At the r²SCAN+D4 level, Hg(IO₃)₂ (mercury diiodate) (P2₁/c) shows a static permittivity of 16.1.
At the r²SCAN level, antiperovskite Mn3PdN (Pm-3m) shows a net moment of 0.00 μB/atom.
At the PBEsol with the coupling to phonons level, Ga1 Nb1 Ti2 (Cmcm) shows a Sommerfeld coefficient γ of 10.89 mJ/(mol K²).
According to r²SCAN, LiNbO3-type lithium metatantalate has a density of 7.45 g/cm³, an energy above competing phases of -38 meV/atom and a cohesive energy of 6.53 eV/atom. When LiTaO3 (R3c) is measured, the density is 7.454 g/cm³ (trigonal, 298 K, X-ray density).
According to r²SCAN, TiNb3 (Cmcm) has a volume of 17.8 Å³/atom.
At the HSE level, BaTaO₂N (BTON) (Ima2) shows a computed band gap of 2.26 eV. When BaTaO2N (cubic perovskite, Pm-3m) is measured, the band gap is 1.8 eV (powder, diffuse reflectance).
According to GGA-PBEsol, Cu7Sb (P4/mmm) has a phonon-limited resistivity at 300 K along the best direction of 5.97 μΩ cm, a ratio of the highest to the lowest resistivity by direction of 1.22, a phonon-limited resistivity at 77 K by Ziman's formula of 1.20 μΩ cm, a rise of the phonon-limited resistivity with temperature at 300 K of 0.35 % per K, a Drude lifetime of the electrons at 300 K of 15.8 fs and a plasma energy in PBEsol of 6.99 eV.
At the r²SCAN+D4 level, BiCl3 (Cmcm) shows a computed least direct gap of 3.21 eV.
At the r²SCAN+rVV10 level, As2 Cs2 Pb1 (Ibam) shows a density of 5.07 g/cm³, an energy above competing phases of 95 meV/atom and a cohesive energy of 2.61 eV/atom.
At the GGA-PBEsol level, Ca1 Mg5 Pd2 (Amm2) shows a net moment of 0.00 μB/atom.
At the HSE level, Ba(N₃)₂ (barium diazide) (R3̄m) shows a net moment of 0.00 μB/atom.
At the r²SCAN+rVV10, averaged at 300 K level, Ge4As2Te7 (R-3m) shows a mean hole mass of 0.13 mₑ.